Simulation summary

TiNiO₃ (R3c) / PBEsol (remark: not the ground state) / mean atomic volume 9.8 Å³/atom; vs experimental value: TiNiO3 (R-3): volume = 10.11 Å³/atom (diffraction)
chromium diphosphide (P6̄m2) / SCAN / ΔE_f -0.29 eV/atom
NaAlSe₂ (I4/mcm) / PBEsol / VRH shear modulus G 14.93 GPa / Young's modulus (Voigt–Reuss–Hill average) 38.75 GPa / C11 39.71 GPa / C12 30.32 GPa / C13 11.84 GPa
Pt₃Ag₅ (Cmmm) / EAM (force field) / mean atomic volume 15.6 Å³/atom